First-principles data

Compound; Space group; System; Functional; Remark; Result; measured
In3ZnBa; I4mm, No. 107; -; MS0; -; density of states within about 0.4 eV of the Fermi level 0.350 states/eV per atom; -
Ti4Sn2CP; P-3m1; N substituting for C, 1 in 4; TM; -; density of states within about 0.4 eV of the Fermi level 0.616 states/eV per atom; -
Ti11PbAu4; I41/amd; far pair; DFT (r2SCAN); -; density of states within about 0.4 eV of the Fermi level 1.006 states/eV per atom; -
Ti10Ge7; P-31m; Ta substituting for Ti (site 2 of 3), 1 in 20; hybrid DFT (HSE06); -; density of states within about 0.4 eV of the Fermi level 0.470 states/eV per atom; -
TaZr3S8; R-3m, No. 166; -; TM; -; density of states within about 0.4 eV of the Fermi level 0.312 states/eV per atom; -
MgCe2Si2; P4/mbm; -; DFT-PBEsol; -; "density of states within about 0.4 eV of the Fermi level 3.266 states/eV per atom; largest spin moment on one atom 0.499 μB"; ordered moment = 1.4 μB (for Ce, at 2 K, by neutron diffraction, on a single crystal)
TiTe2; P63mc; -; HSEsol; doubtful; density of states within about 0.4 eV of the Fermi level 0.273 states/eV per atom; -
AgAu2; I4/mmm, No. 139; point defect v_Ag (q = 0), 27-atom cell; DFT (r2SCAN); -; density of states within about 0.4 eV of the Fermi level 0.252 states/eV per atom; -
SnBa3N; P63/mmc, No. 194; -; r²SCAN+rVV10; -; density of states within about 0.4 eV of the Fermi level 0.809 states/eV per atom; -
CuPd8La3; Cm, No. 8; point defect v_La (q = 0) (next to 4 La and 12 Pd), 36-atom cell; DFT (r2SCAN); -; density of states within about 0.4 eV of the Fermi level 0.462 states/eV per atom; -
NiLaGeN; P4/nmm, No. 129; point defect Ni_Ge (q = 0), 32-atom cell; vdW-DF2; -; density of states within about 0.4 eV of the Fermi level 0.503 states/eV per atom; -
Cu3SrSi2; P63/mmc, No. 194; point defect Ge_Si, 1 in 12; r²SCAN+rVV10; -; density of states within about 0.4 eV of the Fermi level 0.361 states/eV per atom; -